{"formula": "hexagonal vanadium diboride", "xc": "vdW-DF-cx", "cell volume per atom [Å^3/atom]": 7.8, "measured": "volume 7.93 Å³/atom (295 K, diffraction)"}
{"formula": "B2 HfRh", "xc": "HSE06", "cell volume per atom [Å^3/atom]": 17.3, "measured": "volume 16.80 Å³/atom (diffraction)"}
{"formula": "orthorhombic Sr₂SnSe₅", "sg": "No. 18", "xc": "RPBE", "cell volume per atom [Å^3/atom]": 29.7, "measured": "volume 26.77 Å³/atom (293 K, diffraction)"}
{"formula": "trigonal manganese(II) bromide (MnBr₂)", "sg": "No. 164", "xc": "PBE+U", "cell volume per atom [Å^3/atom]": 32.5}
{"formula": "Ni2NbAl", "sg": "Fm-3m", "xc": "MACE-MPA-0 (a learned potential that was trained on PBE), at its own relaxed structure and not DFT's", "cell volume per atom [Å^3/atom]": 13.5}
{"formula": "rocksalt vanadium nitride", "sg": "No. 225", "xc": "LAK", "cell volume per atom [Å^3/atom]": 9.3, "measured": "volume 8.77 Å³/atom (diffraction)"}
{"formula": "HfMo2", "sg": "Fd-3m", "xc": "BEEF-vdW", "cell volume per atom [Å^3/atom]": 18.1, "measured": "volume 17.93 Å³/atom (diffraction)"}
{"formula": "cubic GaV₄Se₈", "xc": "r²SCAN+D3", "cell volume per atom [Å^3/atom]": 20.0, "measured": "volume 20.02 Å³/atom (diffraction)"}
{"formula": "monoclinic Pb₃BiV₃O₁₂", "sg": "No. 9", "xc": "HSE06", "cell volume per atom [Å^3/atom]": 16.9}
{"formula": "orthorhombic MoPt", "sg": "No. 51", "xc": "HSE06", "cell volume per atom [Å^3/atom]": 14.9}
{"formula": "monoclinic Sm₂Mn₃Sb₄S₁₂", "sg": "No. 12", "xc": "vdW-DF-cx", "cell volume per atom [Å^3/atom]": 21.0, "measured": "volume 22.05 Å³/atom (293 K, diffraction)"}
{"formula": "cubic Cu₁₂Sb₄S₁₃", "sg": "No. 217", "xc": "HSE06+D3", "cell volume per atom [Å^3/atom]": 18.3, "measured": "volume 19.00 Å³/atom (295 K, diffraction)"}